{"compound": "Ge2Sb2Se2Te3", "space_group": "Cm", "method": "DFT-r2SCAN", "remark": "doubtful", "theoretical VBM–CBM gap [eV]": 0.31}
{"compound": "wurtzite BN", "system": "(10-10) face, 8.8 Å film", "method": "HSE06@PBE", "theoretical VBM–CBM gap [eV]": 5.22, "measured": "bulk BN (hexagonal, P63/mmc): band gap = 6.4 eV (approximate)"}
{"compound": "Ba2SnO4", "system": "(001) thin film, about 13 Å thick, with Sr for the outermost Ba", "method": "DFT-r2SCAN", "theoretical VBM–CBM gap [eV]": 3.51}
{"compound": "Cd2ZnSe3", "space_group": "I-4m2", "method": "HSE06@PBE", "theoretical VBM–CBM gap [eV]": 1.45, "measured": "Cd2ZnSe3 (alloy, P63mc): band gap = 1.99 eV (295 K, photoluminescence)"}
{"compound": "TaTe4", "space_group": "P4/mcc", "system": "(100) surface, 13.0 Å film", "method": "DFT-PBEsol", "theoretical VBM–CBM gap [eV]": 0.00, "measured": "bulk TaTe4 (P4/mcc): band gap = 0 eV (metallic, no gap)"}
{"compound": "ScInN2", "space_group": "P4/mmm", "method": "DFT-HSE06", "theoretical VBM–CBM gap [eV]": 1.69}
{"compound": "Si3H", "system": "2D sheet, with Br for the outermost H", "method": "WC", "theoretical VBM–CBM gap [eV]": 0.79}
{"compound": "YSc4N5", "space_group": "C2/m", "method": "DFT-PBE", "remark": "doubtful: the gap is so narrow that the bands may be crossed or inverted", "theoretical VBM–CBM gap [eV]": 0.04}
{"compound": "WMoTe4", "space_group": "Pmn2_1", "system": "2D sheet, 2 layers", "method": "r²SCAN+rVV10", "theoretical VBM–CBM gap [eV]": 0.00}
{"compound": "K3NaTe2O6", "space_group": "P-3", "method": "HSE06@PBE", "theoretical VBM–CBM gap [eV]": 4.77}
{"compound": "Mg2SnSiN4", "space_group": "I-4", "system": "(1 0 0) face, 4.7 Å film", "method": "HSE06@PBE", "theoretical VBM–CBM gap [eV]": 1.69}
{"compound": "MgCdTe2", "space_group": "R3m", "method": "PBE0@PBE", "theoretical VBM–CBM gap [eV]": 2.62}
{"compound": "YGa2", "system": "(11-20) thin film, about 8 Å thick, with Si for the outermost Ga", "method": "optB88-vdW", "theoretical VBM–CBM gap [eV]": 0.00}
{"compound": "SbBr3", "space_group": "R-3", "method": "PBE+D3(BJ)", "theoretical VBM–CBM gap [eV]": 2.29}
{"compound": "BaFe2S4", "space_group": "I4/m", "system": "(100) surface, 3.6 Å film", "method": "DFT (LDA)", "remark": "doubtful", "theoretical VBM–CBM gap [eV]": 0.00}
{"compound": "wurtzite ZnSe", "space_group": "P63mc", "method": "HSE06+D3(BJ)", "theoretical VBM–CBM gap [eV]": 2.49, "measured": "band gap = 2.8 eV (wurtzite, 300 K, direct)"}